DFT results

compound, space group, case, theory, remark, result, expt.
B2 RuAl, Pm-3m, -4.5% uniaxial strain along [111], r2SCAN meta-GGA, -, intrinsic resistivity at 300 K 6.8 uOhm cm, "unstrained RuAl (Pm-3m): resistivity 14.3 μΩ cm (polycrystal, 300 K, van der Pauw)"
AlIn₂NSb₂, "P3m1, trigonal", -, r2SCAN meta-GGA, doubtful, basal-plane ρe-ph at 300 K 88.35 uOhm cm; phonon-limited resistivity along the c axis at 300 K 168.0 uOhm cm; electron-phonon coupling parameter 0.366; mean free path le of conduction electrons at 300 K 6.317 nm, -